Calculations on LaRuRhP₂ (lanthanum ruthenium rhodium phosphide) [I4̄m2] with HSE03 yield a calculated band gap of 0.0 eV.
Calculations on intermetallic RhAg₄ [I4/m] (-2.4% uniaxial deformation along [001]) with PET-OMat-S (machine-learned potential) yield a lowest optical phonon at the zone centre (negative if imaginary) of 102.1 cm⁻¹.
Calculations on intermetallic CrMo₃Ru₂ [R3̄m] with HSE12s yield a bulk modulus of 283 GPa.
Calculations on AgCuHgSnSe4 [I-4] with PBEsol yield a formation energy of -0.2 eV per atom.
With PET-OMAD-S (machine-learned potential), we obtain for ordered Mg₀.₂₅Cd₀.₇₅Se [P4̄3m] a bulk modulus of 49 GPa.
With PBEsol+DMFT, we obtain for half-Heusler NbIrSn (biaxially strained by -1.6% in the (001) plane) a calculated band gap of 0.6 eV.
Calculations on ZrSn₃S₃Se₅ [P3m1] with r2SCAN+rVV10 yield a density of 5.202 g/cm³, a mean distance to the nearest neighbour of 2.644 Å, a lattice constant a of 3.761 Å, a lattice constant c of 24.46 Å and a mean distance from the Zr site to its 6 nearest neighbours of 2.635 Å.
With HISS, we obtain for KFe₂IO₆ [R3] (remark: doubtful) an electron effective mass of 6.82 electron masses.
Calculations on Ga₂AlN₃ (gallium aluminum nitride) [P3m1] (uniaxially strained by +3% along [0001], zero transverse strain) with PBEsol yield an energy relative to the unstrained cell of 11.56 meV/atom and a uniaxial stress, positive in tension of 11.53 GPa.
Calculations on SrCuF₄ (strontium copper fluoride) [I4/mcm] with r2SCAN yield a volume of 14 Å³ per atom. Experiment gives SrCuF4 (I4/mcm) a volume of 14.16 Å³/atom (diffraction).
With rMS-RPBEl, we obtain for W₅TiN₆ (tungsten titanium nitride) [P3m1] a calculated band gap of 0.0 eV.
Calculations on ordered Mg₀.₄Zn₀.₆O [I4̄m2] (biaxially strained by -1% in the (001) plane) with HSE06 yield a calculated smallest direct gap of 3.113 eV. As measured, Mg0.4Zn0.6O (alloy, wurtzite, P63mc) has an optical gap of 4.35 eV (film, 298 K, approximate, excitonic absorption edge, barrier layers, optical transmittance).